First-principles data

Calculations on S substituting for Po in FrLiZnPo2 (I-4m2) (1 in 10) with CAM-B3LYP yield a calculated largest eigenvalue gap in the neighborhood of the Fermi level of 3.565 eV and a calculated occupied-unoccupied gap of 3.565 eV.
Calculations on an arsenic-on-bismuth substitution in Bi$_{2}$S$_{3}$O$_{12}$ (C2/c, no. 15) (1 of 4 replaced) with HSE06 hybrid DFT (remark: doubtful: the cell isn't fully relaxed) yield a calculated largest eigenvalue gap in the neighborhood of the Fermi level of 5.912 eV and a calculated occupied-unoccupied gap of 5.912 eV.
With DD-r2SCANH, we obtain for a germanium-on-boron substitution in RbBC$_{4}$N$_{4}$ (I4$_{1}$/a, no. 88) (1 of 4 replaced) (remark: doubtful: the cell's symmetry or starting geometry may have kept it from a lower structure) a calculated largest eigenvalue gap in the neighborhood of the Fermi level of 5.856 eV, a calculated occupied-unoccupied gap of 3.403 eV and a maximum atom-resolved spin moment of 0.089 μ_B.
Calculations on neutral interstitial oxygen in La$_{2}$MnNiO$_{6}$ (lanthanum manganese nickel oxide) (P2$_{1}$/c, no. 14) (periodic cell with 40 atoms) with CAM-B3LYP yield a calculated largest eigenvalue gap in the neighborhood of the Fermi level of 5.708 eV, a calculated occupied-unoccupied gap of 5.708 eV, a net spin magnetization integrated over the cell of 20 μ_B and a maximum atom-resolved spin moment of 2.771 μ_B. As measured, La2MnNiO6 (P21/c) has an optical gap of 1.42 eV (assuming direct allowed transitions, at an unstated temperature, from a Tauc plot of absorption, on a polycrystal).
Calculations on a magnesium-on-copper substitution in Na$_{5}$CuO$_{2}$S (P4/mmm, no. 123) (1 of 4 replaced) with r2SCAN meta-GGA yield a calculated largest eigenvalue gap in the neighborhood of the Fermi level of 0.979 eV and a calculated occupied-unoccupied gap of 0.102 eV.
Calculations on an iodine-on-selenium substitution in MgIn$_{2}$Se$_{4}$ (magnesium indium selenide) (I$\bar{4}$, no. 82) (1 of 20 replaced) with HSE06 hybrid DFT yield a calculated largest eigenvalue gap in the neighborhood of the Fermi level of 2.107 eV and a calculated occupied-unoccupied gap of 0.000 eV.
Calculations on PtSi$_{3}$P$_{2}$ (P1, no. 1) with DFT (PBEsol) yield a calculated largest eigenvalue gap in the neighborhood of the Fermi level of 0.437 eV and a calculated occupied-unoccupied gap of 0.437 eV.
Calculations on a selenium-on-tellurium substitution (site 2 of 2) in CaAl$_{2}$Te$_{4}$ (calcium aluminum telluride) (Cccm, no. 66) (1 of 16 replaced) with HSE06 hybrid DFT yield a calculated largest eigenvalue gap in the neighborhood of the Fermi level of 2.172 eV and a calculated occupied-unoccupied gap of 2.172 eV.
With PBEsol0, we obtain for the neutral oxygen vacancy in LiMnO$_{2}$ (lithium manganese oxide) (Fddd, no. 70) (periodic cell with 32 atoms) a calculated largest eigenvalue gap in the neighborhood of the Fermi level of 3.148 eV, a calculated occupied-unoccupied gap of 3.148 eV, a net spin magnetization integrated over the cell of 0.000 μ_B and a maximum atom-resolved spin moment of 3.916 μ_B.
Calculations on Fr$_{2}$AgAuCl$_{6}$ (francium silver gold chloride) (I4/mmm, no. 139) with HSE06 hybrid DFT yield a calculated largest eigenvalue gap in the neighborhood of the Fermi level of 2.078 eV and a calculated occupied-unoccupied gap of 1.351 eV.
With DD-r2SCANH, we obtain for KCa2O6I (R3) a calculated largest eigenvalue gap in the neighborhood of the Fermi level of 6.331 eV and a calculated occupied-unoccupied gap of 6.331 eV.
Calculations on Ge substituting for Sn in SnPt2S4Se2 (P3m1) (1 in 4) with HSE06+D3(BJ) yield a calculated largest eigenvalue gap in the neighborhood of the Fermi level of 0.806 eV and a calculated occupied-unoccupied gap of 0.806 eV.
With r2SCAN+rVV10, we obtain for Nb substituting for Ge in GeCu2O4 (C2/c) (1 in 4) a calculated largest eigenvalue gap in the neighborhood of the Fermi level of 0.929 eV and a calculated occupied-unoccupied gap of 0.000 eV.
Calculations on SrBi$_{2}$HfO$_{6}$ (strontium bismuth hafnium oxide) (R3, no. 146) with HSE06 hybrid DFT yield a calculated largest eigenvalue gap in the neighborhood of the Fermi level of 4.271 eV and a calculated occupied-unoccupied gap of 4.271 eV.
Calculations on Cl substituting for N in SiC2N4 (Pn-3m) (1 in 16) with DFT (PBEsol) (remark: doubtful: the cell isn't fully relaxed) yield a calculated largest eigenvalue gap in the neighborhood of the Fermi level of 3.588 eV and a calculated occupied-unoccupied gap of 3.588 eV.
Calculations on a sulfur-on-nitrogen substitution in H$_{4}$FeNBr$_{3}$ (P6$_{3}$, no. 173) (1 of 4 replaced) with HSE06 hybrid DFT (remark: doubtful) yield a calculated largest eigenvalue gap in the neighborhood of the Fermi level of 1.136 eV.
With HSE06 hybrid DFT, we obtain for a fluorine-on-oxygen substitution in ilmenite-type NiTiO$_{3}$ (1 of 24 replaced) (remark: not the ground state) a calculated largest eigenvalue gap in the neighborhood of the Fermi level of 3.099 eV, a calculated occupied-unoccupied gap of 0.492 eV, a net spin magnetization integrated over the cell of 15 μ_B and a maximum atom-resolved spin moment of 1.736 μ_B.
With HSE06 hybrid DFT, we obtain for Na substituting for Rb in Rb2LiCrBr6 (P-3m1) (1 in 6) a calculated largest eigenvalue gap in the neighborhood of the Fermi level of 3.038 eV, a calculated occupied-unoccupied gap of 3.038 eV, a net spin magnetization integrated over the cell of 9 μ_B and a maximum atom-resolved spin moment of 3.028 μ_B.
Calculations on a phosphorus-on-tellurium substitution (next to 5 Pb and 1 Sn) in Pb$_{6}$SnTe$_{7}$ (lead tin telluride) (R$\bar{3}$, no. 148) (1 of 14 replaced) with DFT-LDA yield a calculated largest eigenvalue gap in the neighborhood of the Fermi level of 0.309 eV and a calculated occupied-unoccupied gap of 0.000 eV.
With HISS, we obtain for Al$_{3}$B$_{2}$As$_{5}$ (I$\bar{4}$m2, no. 119) a calculated largest eigenvalue gap in the neighborhood of the Fermi level of 1.569 eV and a calculated occupied-unoccupied gap of 1.569 eV.
With DD-PBE0, we obtain for BiSAt (P2$_{1}$/m, no. 11) a calculated largest eigenvalue gap in the neighborhood of the Fermi level of 1.887 eV and a calculated occupied-unoccupied gap of 1.887 eV.
Calculations on an iridium-on-indium substitution in 3R-CuInO$_{2}$ (1 of 7 replaced) with r2SCANh yield a calculated largest eigenvalue gap in the neighborhood of the Fermi level of 1.439 eV and a calculated occupied-unoccupied gap of 1.439 eV.
With HISS, we obtain for a lead-on-aluminum substitution (site 4 of 4) in Al$_{3}$P$_{2}$As (P$\bar{4}$m2, no. 115) (1 of 24 replaced) a calculated largest eigenvalue gap in the neighborhood of the Fermi level of 1.319 eV and a calculated occupied-unoccupied gap of 0.000 eV.
Calculations on Mg$_{4}$SnSiO$_{8}$ (C2/m, no. 12) with HSE06 hybrid DFT yield a calculated largest eigenvalue gap in the neighborhood of the Fermi level of 5.003 eV and a calculated occupied-unoccupied gap of 5.003 eV.